{"compound": "Cr₂NiO₄", "space_group": "Fd3̄m", "measured": "Cr2NiO4 (Fddd): ordered moment 1.83 μB (for Ni, 2 K, neutron powder diffraction)", "method": "PBEsol", "density of states within about 0.4 eV of the Fermi level [states/eV per atom]": 0.516, "spin polarisation near the Fermi level [%]": 97.55, "largest spin moment on one atom [μB]": 2.245}